Calculated properties

- orthorhombic RbAuO₂ in Cmcm, no. 63: PET-OMat-S (machine-learned potential) cell volume per atom 22.9 Å³ per atom; vs measured: volume = 20.89 Å³/atom (diffraction)